DFT results

CsCl-type MnRh, under biaxial strain of +0.8% in the (110) plane
functional: SCAN+rVV10
average volume per atom: 14 Å³/atom
measured: unstrained MnRh (Pm-3m): volume 14.10 Å³/atom (diffraction)

monoclinic hafnium indium nitride (Hf2InN2) (space group #10)
functional: rVV10
K0: 76 GPa

cubic lithium magnesium platinum antimonide (LiMgPtSb) (space group #216)
functional: HSE06
average volume per atom: 17 Å³/atom

tetragonal Nb2Zn intermetallic (space group #139)
functional: WC
average volume per atom: 16 Å³/atom

tetragonal MoCu6Zn intermetallic (space group #123)
functional: HSE06
enthalpy of formation: 0.3 eV/atom

Sc2Se3 (space group C2/m)
functional: r²SCAN+D3(BJ)
enthalpy of formation: -1.9 eV/atom

monoclinic In2BNP2 (space group #8), -1.5% axial strain in the [001] direction
functional: HISS
calculated band-gap energy: 0.9 eV

rhombohedral YOH (space group #166)
functional: MACE-MPA-0 (machine-learned potential)
average volume per atom: 13 Å³/atom

rhombohedral cadmium rhodium fluoride (CdRhF6) (space group #148)
functional: HISS
average volume per atom: 15 Å³/atom

cubic manganese iridium cobalt germanide (MnIrCoGe) (space group #216)
functional: GGA-PBEsol
enthalpy of formation: -0.2 eV/atom

RbBaSb (space group P63/mmc)
functional: LDA
K0: 26 GPa

tetragonal LaAgZnGa2 intermetallic (space group #119)
functional: GGA-PBEsol
remark: without LO-TO splitting
highest-frequency Γ mode without LO–TO splitting: 227 cm⁻¹

K4H3F (space group I4/mmm), at 1.5 GPa
functional: HSE06
calculated band-gap energy: 4.8 eV

rhombohedral SrSiF6 (space group #148)
functional: r²SCAN
ε(0): 4

rhombohedral CsRbHCl (space group #160), under biaxial strain of +1.6% in the (0001) plane
functional: HSE06
calculated band-gap energy: 4.2 eV

tetragonal lanthanum copper phosphide (LaCuP) (space group #109)
functional: r²SCAN
average volume per atom: 20 Å³/atom

trigonal Ti2SSe3 (space group #164)
functional: rVV10
enthalpy of formation: -1.2 eV/atom

tetragonal CrPt intermetallic (space group #123)
functional: PBEsol+SOC
remark: not the ground state; doubtful
net magnetization: 0.4 Bohr magnetons per atom

rhombohedral Ti2CAs (space group #166)
functional: HSE03
calculated band-gap energy: 0.0 eV

tetragonal sodium indium niobium oxide (Na2InNbO4) (space group #121)
functional: r²SCAN+D3(BJ)
softest optical mode frequency at q = 0 (negative if unstable): -131.5 cm⁻¹
orientationally averaged electronic relative permittivity εr,∞: 4.110
directionally averaged long-wavelength refractive index: 2.027
double refraction (ne − no): -0.038

tetragonal Nb3Ru4Mo intermetallic (space group #123)
functional: r²SCAN
D_calc: 10.39 g/cm³
mean nearest-neighbour (NN) spacing: 2.711 Å
a: 3.249 Å
c-axis lattice parameter: 11.79 Å
average first-shell bond length around the Ru site: 2.839 Å

TaVPt6 (space group Cmmm), +2.4% biaxial strain in the (001) plane, other dimensions held
functional: r²SCAN
softest optical mode frequency at q = 0 (negative if unstable): 44.83 cm⁻¹

tetragonal ZnSc2Hf intermetallic (space group #123)
functional: PET-MAD-S 1.6 (machine-learned potential)
enthalpy of formation: -0.2 eV/atom

rhombohedral sodium strontium phosphide (Na4SrP2) (space group #166)
functional: GGA-PBEsol
enthalpy of formation: -0.5 eV/atom

orthorhombic sodium bismuth hafnium oxide (NaBiHf2O6) (space group #44), +2% axial strain in the [001] direction
functional: MACE-MPA-0 (machine-learned potential)
remark: without LO-TO splitting
highest-frequency Γ mode without LO–TO splitting: 753 cm⁻¹

tetragonal RuPt2Au intermetallic (space group #123)
functional: r²SCAN
density of states within about 0.2 eV of the Fermi energy: 1.057 states/eV per atom
mean Fermi velocity ⟨vF⟩: 3.595 10⁵ m/s
direction-averaged ωp: 6.180 eV
in-plane Drude plasma frequency: 6.528 eV
Drude plasma energy ħω_p along the c axis: 5.419 eV
orientationally averaged ρλ figure of merit: 6.753 10⁻¹⁶ Ω m²

orthorhombic Be2SiCN4 (space group #24)
functional: GGA-PBEsol
enthalpy of formation: -0.8 eV/atom

Ba4Ge3O10 (space group I4/mmm), +0.75% uniaxial strain along [110]
functional: GGA-PBEsol
remark: without LO-TO splitting
highest-frequency Γ mode without LO–TO splitting: 598 cm⁻¹

trigonal Ta2W7 intermetallic (space group #164)
functional: optB88-vdW
calculated band-gap energy: 0.0 eV

orthorhombic barium lead sulfide (BaPb3S4) (space group #65), -0.8% axial strain in the [010] direction
functional: r²SCAN
a: 8.624 Å
b-axis lattice constant: 12.07 Å
c-axis lattice parameter: 4.314 Å
D_calc: 6.560 g/cm³
mean nearest-neighbour (NN) spacing: 2.999 Å
minimum first-shell coordination distance d_min of Pb: 2.964 Å

rhombohedral strontium calcium tin sulfide (Sr3Ca3SnS8) (space group #166), -1.5% axial strain in the [11-20] direction
functional: LDA
calculated band-gap energy: 0.9 eV

half-Heusler TaRhSn, biaxially strained by +4.5% in the (001) plane, cell otherwise fixed
functional: r²SCAN
energy relative to the unstrained structure: 87.86 meV/atom
average in-plane stress (tensile positive): 14.55 GPa